DFT results

[DFT-PBEsol] beta-PbF2, Cl dopant on a F site, on 1 of 16 sublattice sites: lattice parameter along the a axis = 5.981 angstrom, ⟨d⟩ from the doped site to its 4 NNs = 2.737 angstrom, lattice volume change on a per-atom basis = 4.649 %
[PBE+D3(BJ)] Mo1 S3 Te1 Zr1 in No. 156: lattice parameter along the a axis = 3.321 angstrom, cell parameter along the c axis = 12.82 angstrom
[DFT-PBEsol] Fe1 Li1 P1 in No. 129: lattice parameter along the a axis = 3.660 angstrom, cell parameter along the c axis = 5.867 angstrom; vs observed: a = 3.694, c = 6.045 Å (tetragonal Cu2Sb type, powder X-ray diffraction)
[DFT-PBE] orthorhombic MgSiN2 in No. 33, Au dopant on a Mg site, on 1 of 8 sublattice sites: lattice parameter along the a axis = 5.302 angstrom, b-axis length = 6.564 angstrom, cell parameter along the c axis = 5.058 angstrom, ⟨d⟩ from the doped site to its 4 NNs = 2.283 angstrom, lattice volume change on a per-atom basis = 1.552 %